{"formula": "SnGe2SeTe2", "sg": "Cm", "case": "(010) surface, 4.2 Å film", "xc": "HSE06@PBE", "theoretical energy gap [eV]": 0.91}
{"formula": "Br4 Cd3 F2", "sg": "No. 139", "xc": "HSE06@PBE", "theoretical energy gap [eV]": 2.81}
{"formula": "strontium germanide (SrGe2)", "sg": "No. 164", "case": "(11-20) slab, 10.3 Å film", "xc": "RPBE+D3", "theoretical energy gap [eV]": 0.00}
{"formula": "Ge1 Se1 Sn2 Te2", "sg": "No. 156", "case": "(11-20) slab, 8.7 Å film", "xc": "PBE", "theoretical energy gap [eV]": 0.73}
{"formula": "TiSSe", "sg": "P63mc", "case": "sheet, 4 layers", "xc": "r²SCAN+rVV10", "theoretical energy gap [eV]": 0.00}
{"formula": "PdAg3", "case": "(100) film, about 10 Å thick, with Mg for the outermost Pd", "xc": "PBE", "theoretical energy gap [eV]": 0.00}
{"formula": "Be2Zn4Te2SSe3", "sg": "Cm", "xc": "HSE06@PBE", "theoretical energy gap [eV]": 1.91}
{"formula": "Ga2SeS", "sg": "P63mc", "case": "sheet, 2 layers", "xc": "r²SCAN+rVV10", "theoretical energy gap [eV]": 2.13}
{"formula": "Na5Li3O4", "sg": "P-43m", "xc": "PBEsol", "theoretical energy gap [eV]": 2.68}
{"formula": "Al1 F1 O1", "sg": "No. 59", "case": "2D slab, 3 layers", "xc": "PBE0@PBE", "theoretical energy gap [eV]": 8.11}
{"formula": "zinc-blende MgSe", "sg": "No. 216", "xc": "PBE+D3", "theoretical energy gap [eV]": 2.65, "experimental value": "band gap = 4.05 eV (zinc blende, 300 K)"}
{"formula": "Ga3Sc2AlP3N3", "sg": "Cm", "xc": "GW (G0W0@PBE)", "theoretical energy gap [eV]": 2.29}
{"formula": "gallium aluminum phosphide (GaAl2P3)", "sg": "No. 156", "case": "(11-20) slab, 5.8 Å film", "xc": "HSE06@PBE", "theoretical energy gap [eV]": 1.16}
{"formula": "zirconium silicide (ZrSi2)", "case": "(001)-oriented slab, about 9 Å thick", "xc": "HSE06", "theoretical energy gap [eV]": 0.00}
{"formula": "In2O3", "sg": "Pbcn", "xc": "HSE06@PBE", "theoretical energy gap [eV]": 2.49, "experimental value": "In2O3 (cubic, Ia-3): band gap = 2.8 eV"}
{"formula": "4H-GaSe", "case": "2D slab, 2 layers", "xc": "LDA", "theoretical energy gap [eV]": 1.32, "experimental value": "GaSe (P63mc): band gap = 3.5 eV (film, 1 layer, 77 K, scanning tunnelling spectroscopy)"}
{"formula": "3C-SiC", "sg": "No. 216", "case": "(110) slab, 6.2 Å film, hydrogen-capped", "xc": "HSE06@PBE", "theoretical energy gap [eV]": 3.43, "experimental value": "bulk SiC (3C, F-43m): band gap = 2.39 eV (298 K)"}
{"formula": "w-BN", "sg": "P63mc", "xc": "r2SCAN", "theoretical energy gap [eV]": 5.71, "experimental value": "BN (hexagonal, P63/mmc): band gap = 6.4 eV (approximate)"}
{"formula": "ordered Cd0.5Zn0.5Se", "sg": "No. 160", "case": "(11-20) slab, 6.2 Å film", "xc": "HSE06@PBE", "theoretical energy gap [eV]": 2.55, "experimental value": "bulk Cd0.5Zn0.5Se (alloy, F-43m): band gap = 2.1 eV (experimental value quoted from Adachi's 2009 compilation)"}
{"formula": "ordered Sr0.5Ca0.5F2", "sg": "No. 166", "xc": "HSE06@PBE", "theoretical energy gap [eV]": 9.15}
{"formula": "indium aluminum gallium arsenide (In3Al4GaAs8)", "sg": "No. 38", "xc": "PBEsol", "theoretical energy gap [eV]": 0.90}
{"formula": "wurtzite InN", "case": "(11-20) slab, 3.6 Å film", "xc": "HSEsol", "theoretical energy gap [eV]": 1.97, "experimental value": "bulk InN (P63mc): band gap = 0.7 eV (approximate)"}
{"formula": "scandium cobalt carbide (Sc3CoC4)", "sg": "No. 71", "case": "(100) slab, 5.1 Å film", "xc": "PBEsol", "theoretical energy gap [eV]": 0.00, "experimental value": "bulk Sc3CoC4 (Immm): band gap = 0 eV (a metal, no gap)"}
{"formula": "indium gallium aluminum antimonide (InGaAlSb3)", "sg": "No. 44", "case": "(100) slab, 4.4 Å film", "xc": "HSE06", "theoretical energy gap [eV]": 1.52}